When Li2O (space group Fm-3m) is calculated with r2SCAN meta-GGA, the ΔHf is -1.98 eV per atom. As measured, it has a formation enthalpy of -598 kJ/mol (298 K, Kubaschewski thermochemical tables).
When Ta2NbO8 (space group C2/m, #12) is calculated with r2SCAN meta-GGA, the average potential for lithium uptake down to 0.05 V is 0.99 V, the capacity for lithium uptake on discharge to 0.05 V is 736 mAh/g and the volumetric change when discharged against lithium to a 0.05 V cut-off is 68 %.
When MoH2F8 (space group C2, #5) is calculated with r2SCAN+rVV10, the mean atomic volume is 12.3 Å³ per atom.
We ran r2SCAN meta-GGA on Ba2Sb2Te5 (space group Pnnm) and found that its ΔHf is -1.01 eV per atom.
We ran r2SCAN+rVV10 on Y2NbS5 (space group P1, #1) and found that its ΔHf is -1.93 eV per atom.
When Ru2IrO6 (space group P42/mnm, #136) is calculated with r2SCAN meta-GGA, the D_calc is 8.61 g cm⁻³, the E_compound − E_competing phases is 0 meV per atom, the cohesive energy of the solid is 5.21 eV per atom and the D(EF) is 0.31 per eV per atom.
When V11Mn8Al5 (space group C2/m, #12) is calculated with r2SCAN meta-GGA, the D_calc is 5.74 g cm⁻³ and the D(EF) is 0.57 per eV per atom.
We ran r2SCAN+U on Cu5FeGa6O13 (space group P-6m2, #187) and found that its highest magnetic moment on any atom is 3.54 Bohr magnetons, its μ_0M_s is 0.00 T and its energy of the lowest non-ferromagnetic order relative to the ferromagnetic state is -194 meV per magnetic atom.
We ran r2SCAN meta-GGA on AlVO4 (space group Cmcm, #63) and found that its r2SCAN-calculated ε_inf is 3.85.
We ran r2SCAN+U on LiFe5O4F8 (space group Cmmm, #65) and found that its ΔHf is -2.34 eV per atom.
When PdAl2O4 (space group P-1) is calculated with r2SCAN meta-GGA, the ΔHf is -2.35 eV per atom.
We ran r2SCAN+U on CaCuCoF7 (space group Imma) and found that its highest magnetic moment on any atom is 2.79 Bohr magnetons, its μ_0M_s is 0.00 T and its energy of the lowest non-ferromagnetic order relative to the ferromagnetic state is -28 meV per magnetic atom.
We ran r2SCAN+rVV10 on Zn6Mn2As2Te5 (space group P42/nmc, #137) and found that its modulus of rigidity (G) is 27 GPa and its tensile modulus is 71 GPa.
When a PrNiGe3(100) slab (space group Cmmm, #65) (without spin polarization) is calculated with r2SCAN meta-GGA, the vacuum work function is 4.05 eV.
When Mn2HfV2O6 (space group Pnma, #62) is calculated with r2SCAN+U, the magnetic moment is 0.00 Bohr magnetons per atom.
When the (011) surface of Mn3O2Te (space group Ibam) is calculated with r2SCAN meta-GGA, the ionization energy is 4.78 eV.